DFT results

crystal; space group; case; observed; functional; remark; calculated band gap [eV]
cubic ZrO2; Fm-3m; -; band gap = 5.8 eV (cubic fluorite, indirect); HSE06+D3; -; 5.08
alpha-Cs3Sb2Cl9; P321; on the r2SCAN+rVV10 structure; optical gap = 2.96 eV (powder, diffuse reflectance); HSE06 with spin-orbit coupling; -; 2.63
Ti3O5(OH)2; C2/m; -; Ti3O5(OH)2 (layered trititanate, C2/m): band gap = 3.65 eV (nanostructure, UV-vis diffuse reflectance); PBE0; -; 5.67
CsYCdSe3; Cmcm; on the r2SCAN+rVV10 structure; optical gap = 2.54 eV (for light along the 11.1 Å axis, at an unstated temperature, by optical absorption, on a single crystal); HISS; -; 3.54
skutterudite CoAs3; Im-3; based on the r2SCAN crystal structure; band gap = 0.25 eV (skutterudite, approximate); r2SCAN0; -; 1.27
γ-Ag2WO4; -; based on the r2SCAN crystal structure; band gap = 3.21 eV (powder, diffuse reflectance); PBEsol-1/2; -; 3.75
ZrCl3; P63/mcm; -; -; DFT-LDA; -; 0.00
Ba3Gd2P4S16; Pbcn; -; -; HSEsol; -; 3.35
Ce2O3; P-3m1; -; band gap = 2.4 eV; revPBE; -; 0.00
monoclinic Sr2CaWO6; -; -; band gap = 3.51 eV (double perovskite, powder, optical gap quoted from earlier work); HSE06, corrected for spin-orbit coupling; -; 4.66
post-perovskite CaIrO3; -; -; band gap = 0.34 eV (post-perovskite, resistivity); hybrid DFT (HSE06); -; 1.32
BiMg2VO6; Pnma; -; -; r2SCAN0; -; 5.72
CsYZnSe3; Cmcm; at the r2SCAN+rVV10 geometry; optical gap = 2.29 eV (orthorhombic, (001) face); G0W0@PBE; -; 3.59
ordered In0.5Al0.5P; I-42d; based on the r2SCAN crystal structure; In0.5Al0.5P (alloy, F-43m): smallest direct gap = 2.69 eV (film, 5 K); HISS; -; 2.63
pyrope garnet Mg3Al2Si3O12; -; based on the r2SCAN crystal structure; band gap = 8.7 eV (pyrope, 300 K, normal-incidence specular reflectance); hybrid DFT (HSE06); -; 7.06
Li2In2SiSe6; Cc; -; band gap = 2.54 eV (powder); r2SCANh; -; 2.58
ErBiW2O9; Pnma; -; -; DFT (PBE); 4f levels left out; 2.83
NaInO2; R-3m; on the r2SCAN structure; optical gap = 3.85 eV (from a Tauc plot, at an unstated temperature, by diffuse reflectance, on a powder); r2SCAN with spin-orbit coupling; -; 2.69
Cs2PdSe8; I4_1/acd; at the r2SCAN+rVV10 geometry; -; B3LYP; -; 2.42
cubic perovskite CsCaCl3; -; at the r2SCAN+rVV10 geometry; -; G0W0@r2SCAN; -; 8.58
WOF4; P-1; -; -; hybrid DFT (HSE06); it relaxed far from the starting structure; 6.57
cubic NaClO3; -; -; -; B3LYP; -; 7.81
antifluorite Na2Se; Fm-3m; on the r2SCAN+rVV10 structure; -; HLE17; -; 3.24
GdCd4O(BO3)3; Cm; -; -; r2SCAN0; -; 4.87